At the rVV10 level, C4H3N3 in Pc shows a volume of 10.4 Å3/atom. In the lab, it shows a volume of 10.74 Å³/atom (158 K, diffraction). According to DFT (r2SCAN), CaF2 (calcium fluoride) in Fm-3m, cubic (-3% biaxial strain in the (110) plane) has a volume of 12.9 Å3/atom. In experiments on unstrained CaF2 (Fm-3m), the volume is 13.50 Å³/atom (100 K, diffraction). According to DFT (PBEsol), Zn2Ni4HfGe in P4/mmm, tetragonal has a volume of 12.6 Å3/atom. According to hybrid DFT (HSE06), SiO2 in P1 (+2% uniaxial strain along [100]) has a volume of 17.3 Å3/atom. When unstrained SiO2 (P1) is measured, the volume is 14.74 Å³/atom (diffraction).